Simulation summary

DFT-r2SCAN run on InGa4As5 [I-4m2] finished: hole mass (harmonic mean over directions) = 0.099 m_e
r²SCAN+D3(BJ) run on CaGeHIn [P3m1, No. 156] finished: volume = 19.9 Å³/atom
SevenNet-0 (machine-learned potential) run on SbAsP6 [R3] (remark: doubtful: it relaxed to a cell whose proportions differ from the given one's by over 8%) finished: elastic constant C11 = 19.63 GPa, elastic constant C12 = 14.57 GPa, elastic constant C13 = 8.60 GPa, elastic constant C33 = 27.51 GPa, elastic constant C44 = 9.70 GPa, highest zone-centre vibration of the computed cell = 361.7 cm⁻¹
BEEF-vdW run on Pb2SnSiAs4 [I-4], on the lattice of Cd2SnSiAs4 finished: theoretical band gap = 0.00 eV
DFT (LDA) run on MgCu2SiS4 [Pmn21], +1.5% biaxial strain in the (001) plane finished: volume = 18.3 Å³/atom; vs measured: unstrained MgCu2SiS4 (Pmn21): volume 18.83 Å³/atom (293 K, diffraction)
DFT-r2SCAN run on IrPt₁₀Rh [I4/mmm, No. 139], +3% (001) biaxial strain finished: lowest optical phonon at the zone centre (negative if imaginary) = 55.51 cm⁻¹
PET-MAD-S 1.6 (machine-learned potential) run on PtSc₃Si₂Zn₃ [P-62m, No. 189] (remark: without LO-TO splitting) finished: highest zone-center phonon frequency = 313 cm-1
DFT-PBEsol run on Mo₃Nb₂Ti [Cmmm, No. 65] finished: density of states within about 0.2 eV of the Fermi level = 1.031 states/eV per atom, shear modulus (Hill average) = 54.02 GPa, Young's modulus (Hill average) = 149.6 GPa, Poisson's ratio (Hill average) = 0.385, longitudinal speed of sound in a polycrystal = 5.644 km/s, transverse speed of sound in a polycrystal = 2.445 km/s
DFT-HSE06 run on Al₂As₂GaSb [P1, No. 1] finished: mean distance from As to its 4 nearest neighbours = 2.479 Å
DFT-r2SCAN run on SrSnF6 [P312], +5.4% shear strain between [11-20] and [1-100] finished: energy relative to the unstrained cell = 0.904 meV/atom, shear stress = 0.318 GPa
ωB97X run on rhombohedral KNbO₃ finished: volume = 13.2 Å³/atom; vs measured: KNbO3 (P4mm): volume 12.98 Å³/atom (diffraction)
DFT-HSE06 run on GaMoNi [I4mm, No. 107] finished: formation energy = -0.13 eV/atom
PET-OMat-S (machine-learned potential) run on RuTa₅ [C2/m, No. 12], uniaxially strained by +1.5% along [010] finished: energy relative to the unstrained cell = 2.252 meV/atom, uniaxial stress, positive in tension = 2.746 GPa
DFT-PBEsol run on m-HfO₂, +2% (010) biaxial strain finished: volume = 11.5 Å³/atom; vs measured: unstrained HfO2 (P21/c): volume 11.53 Å³/atom (diffraction)
BEEF-vdW run on Cd₃FeIr₂ [P4/mmm, No. 123] (remark: not the ground state) finished: net magnetic moment = 0.52 μB/atom
DFT-PBEsol run on Cl₆Cs₂PbZn [Fm-3m, No. 225] finished: mean electron effective mass = 0.33 m_e
DFT-r2SCAN run on In₃NiPd [P3m1, No. 156] finished: resistivity times mean free path, ρλ (along c) = 20.32 10⁻¹⁶ Ω m²
MN12-SX run on IrLaSi [P4/nmm, No. 129] finished: theoretical band gap = 0.25 eV; vs measured: IrLaSi (P213): band gap 0 eV (a metal, no gap)
DFT-PBEsol run on GeMo₅Si₄ [P4/mmm, No. 123] finished: formation energy = -0.13 eV/atom
DFT-PBEsol run on Al₆Hf₂Ti₃Zr [C2/m, No. 12] finished: density of states within about 0.4 eV of the Fermi level = 0.812 states/eV per atom, shear modulus (Hill average) = 65.97 GPa, Young's modulus (Hill average) = 166.6 GPa, highest zone-centre vibration of the computed cell = 317.6 cm⁻¹, energy of mixing from HfTiAl2 and ZrTiAl2 in the P4/mmm structure = 0.126 meV/atom, Poisson's ratio (Hill average) = 0.262
DFT-HSE06 run on AuGa₄InY [P4/mmm, No. 123] finished: theoretical band gap = 0.00 eV
DD-r²SCANH run on Br₂ClSi [C2/m, No. 12], external pressure of 1 GPa finished: theoretical band gap = 7.04 eV
DD-r²SCANH run on Mg2SiO4 [I-42d], at 1.5 GPa finished: theoretical band gap = 8.96 eV; vs measured: Mg2SiO4 (forsterite, Pnma) at ambient pressure: band gap 7.8 eV
DFT-HSE06 run on In₂La₂O₂SSe₃ [Pmc2₁, No. 26] finished: density = 6.278 g/cm³, mean distance to the nearest neighbour = 2.347 Å, lattice constant a = 5.813 Å, lattice constant b = 6.264 Å, lattice constant c = 11.74 Å, mean distance from the In site to its 2 nearest neighbours = 2.138 Å
DFT-r2SCAN run on Cd₄MgS₄Te [I-4m2, No. 119] finished: formation energy = -0.92 eV/atom
DFT-r2SCAN run on Ag5Sn [R32] finished: volume = 18.2 Å³/atom
HSE06+D3(BJ) run on GeO₄Si [I4₁/a, No. 88] finished: volume = 10.9 Å³/atom
rev-vdW-DF2 run on O₅Ta₂ [Pmmn, No. 59] finished: volume = 13.7 Å³/atom; vs measured: O5Ta2 (Pmmm): volume 12.73 Å³/atom (diffraction)
optB88-vdW run on CMn₂Si₂Y₂ [C2/m, No. 12], external pressure of 1.5 GPa finished: density of states within about 0.2 eV of the Fermi level = 0.628 states/eV per atom, spin polarisation near the Fermi level = 15.08 %, largest spin moment on one atom = 0.974 μB
PET-OMat-S (machine-learned potential) run on HgMgSe₄Zn₂ [R3m, No. 160] finished: formation energy = -0.69 eV/atom
WC run on Mn2FeZn [P4/mmm] finished: net magnetic moment = 1.47 μB/atom
BEEF-vdW run on CaK₂S₄Ti [P2/m, No. 10] finished: bulk modulus = 42 GPa